First-principles data

Al2Co3O12Si3 garnet | LAK | bulk modulus: 185 GPa
EuSe2 (space group I4/mcm) | r²SCAN | cohesive energy: 3.99 eV per atom
spinel Cr2HgSe4 | r2SCAN+D4 | longitudinal speed of sound: 4.11 km/s | transverse speed of sound: 2.02 km/s | Debye temperature: 238 K; vs experiment: Debye temperature 540 K (spinel, high temperature range)
rutile F2Mg | r2SCAN+rVV10 | volume: 10.7 Å³ per atom; vs experiment: volume 10.88 Å³/atom (diffraction)
RhTi (space group P4/mmm) | r²SCAN | formation energy: -0.79 eV per atom; vs experiment: RhTi (phase not stated): formation enthalpy -143 kJ/mol (calorimetry at 1400 K, high-temperature mixing calorimetry)
CeRu4P12 (space group Im-3) | r2SCAN+D4 | lattice constant a: 8.040 Å; vs experiment: a = 8.038 Å (X-ray diffraction)
In6S7 (space group P21/m) | GGA-PBE | formation energy: -0.52 eV per atom
CdCs2Ge3Se8 (space group P212121), geometry from r2SCAN plus rVV10 nonlocal correlation | HSE06 with spin-orbit coupling | calculated band gap: 2.34 eV; vs experiment: band gap 2.49 eV (orthorhombic)
GeRu2V (space group Fm-3m) | r2SCAN0 (remark: in its own antiferromagnetic order) | magnetic moment: 0.00 μB per atom
AlInP2 (space group I-42d) | revPBE+D3 | calculated least direct gap: 1.74 eV; vs experiment: Al0.5In0.5P (alloy, F-43m): smallest direct gap 2.69 eV (film, 5 K)
Li2O3Si (space group Cmc21) | vdW-DF2 | formation energy: -2.79 eV per atom; vs experiment: formation enthalpy -381.2 kcal/mol (single crystal, 298 K)
sulvanite Cu3NbSe4 (space group P-43m), on the r2SCAN structure | LAK | calculated least direct gap: 2.04 eV; vs experiment: smallest direct gap 2.45 eV (powder, optical absorption)
Rh3Sc (space group Pm-3m) | vdW-DF-cx | formation energy: -0.61 eV per atom; vs experiment: formation enthalpy -207 kJ/mol, or -0.536 eV per atom (give or take 0.015, by direct synthesis calorimetry)
CsVO3 (space group Pbcm) | PBE0 (remark: it relaxed far from the starting structure) | calculated least direct gap: 5.55 eV
GeHfO4 (space group I41/a) | optB88-vdW | volume: 10.5 Å³ per atom; vs experiment: volume 10.34 Å³/atom (diffraction)
triclinic MoO4Zn | PBE+U | formation energy: -1.91 eV per atom; vs experiment: formation enthalpy -1139.7 kJ/mol
GaSb | r2SCAN0 | isotropic shear modulus: 39.2 GPa | isotropic Young's modulus: 96.3 GPa | isotropic Poisson's ratio: 0.229 | elastic constant C11: 95.7 GPa | elastic constant C12: 40.8 GPa | elastic constant C13: 40.8 GPa; vs experiment: shear modulus 35.4 GPa (zincblende, isotropic polycrystal average), Young's modulus 88 GPa (zincblende, isotropic polycrystal average), Poisson's ratio 0.248 (isotropic average of measured elastic constants), C11 88.5 GPa (single crystal, 298 K, adiabatic), C12 40.23 GPa (single crystal, 300 K)
2H-S2Sn | LDA | volume: 21.7 Å³ per atom
Cl2Hg (space group Pnma) | GGA-PBE (remark: it relaxed far from the starting structure) | formation energy: -0.66 eV per atom; vs experiment: formation enthalpy -230.1 kJ/mol (298.15 K)
ferrosilite (FeO3Si) (space group Pbca) | PBE+U | elastic constant C33: 108 GPa | elastic constant C44: 37.8 GPa | elastic constant C66: 49.2 GPa
BBr3O7Pb7 (space group C2/c) | LAK | formation energy: -1.55 eV per atom
rhombohedral Sb2Te3 (space group R-3m) | B3LYP (remark: it relaxed far from the starting structure; without LO-TO splitting) | highest zone-center phonon: 169 cm⁻¹; vs experiment: highest zone-centre phonon 165.3 cm⁻¹ (rhombohedral layered tetradymite type, single crystal, 300 K, Raman spectroscopy)
alpha-KNO3 | r²SCAN | calculated least direct gap: 3.51 eV
full-Heusler HfRu2Sn | r2SCAN0 | lattice constant a: 6.364 Å
BiMn2O5 (space group Pbam) | GGA-PBE (remark: of the electrons alone, at long wavelengths) | refractive index: 3.13 | birefringence: 0.171
CdCsInTe3 (space group C2/c), geometry from r2SCAN plus rVV10 nonlocal correlation | B3LYP | calculated least direct gap: 2.40 eV; vs experiment: band gap 1.78 eV (direct)
pyrochlore Hf2La2O7 (space group Fd-3m) | PBEsol, harmonic, on the crystal relaxed again in that | highest phonon at Γ with LO-TO splitting: 747 cm⁻¹
CHf2Sn MAX phase | GGA-PBE | formation energy: -0.75 eV per atom
A15 GeV3 | rev-vdW-DF2 | spin moment of V: 0.00 μB
Ba3V2O8 (space group R-3m), on the r2SCAN structure | r2SCAN0 | calculated band gap: 6.46 eV; vs experiment: optical gap 3.57 eV (powder, diffuse reflectance edge)
H3NaO6Se2 (space group P21/c) | rVV10 | lattice constant a: 5.756 Å | lattice constant b: 4.807 Å | lattice constant c: 11.669 Å | cell angle β: 118.86 degrees
α-Bi2O5Se | r2SCAN+rVV10 | cohesive energy: 4.01 eV per atom